Ta2NbNi3Al6 in Cm, No. 8; HSE06; electronic DOS in a window of about ±0.4 eV centered on the Fermi energy 0.456 states/eV per atom
WMo2S6 in Cm, No. 8, isolated sheet, 2 layers; HSE06+D3(BJ) (remark: doubtful); ionization energy 5.89 eV
RbI3 in Pnma, No. 62; PET-OMat-S (machine-learned potential); ΔH_f -0.94 eV per atom [observed: formation enthalpy = -346.4 kJ/mol (298.15 K, National Bureau of Standards evaluation of solid-state cell and decomposition-pressure data)]
Ti5Al in Cmmm, No. 65; HSE06; electronic DOS in a window of about ±0.4 eV centered on the Fermi energy 0.833 states/eV per atom; isotropic shear modulus μ (Hill approximation) 65.60 GPa; Hill-averaged Young's modulus 167.0 GPa; Poisson's ratio from the Hill-averaged bulk and shear moduli 0.273; longitudinal sound speed in the polycrystalline material 6.921 km/s; isotropic aggregate V_S 3.866 km/s
Mg3Cd2HgTe6 in Cm, In substituting for Mg (site 1 of 3), 1 in 9; HSE06; calculated widest gap in the density of states around E_F 1.531 eV; calculated HOMO-LUMO energy gap ΔE_HL 0.000 eV
WPt2 in Immm, No. 71; BEEF-vdW; electronic DOS in a window of about ±0.4 eV centered on the Fermi energy 0.548 states/eV per atom
CaSnO3 in Pnma, No. 62, bismuth at the calcium position, 1 in 8; r²SCAN; substitutional energy 6.40 eV
Ru3Ga in P63/mmc, No. 194; MS-B86bl; volume 13.7 Å^3/atom
MgScPt in Pnma, No. 62, (0 0 1) facet, 12.4 Å film; GGA-PBEsol; surface energy σ 1.36 J/m2
Ti12Al6CN5 in P-31m; vdW-DF-cx (remark: doubtful: it includes the strain energy of another functional's geometry); ΔH_f -1.23 eV per atom
Cu2ZnGeS2Se2 in Pmn21, No. 31; HSE06; calculated minimum direct energy gap 1.498 eV [observed: Cu2ZnGeS2Se2 (alloy, I-4): band gap = 1.69 eV (film, external quantum efficiency edge)]
Ta5NbC3Se6 in Cm, No. 8; r2SCAN+D3(BJ)-ATM; volume 17.5 Å^3/atom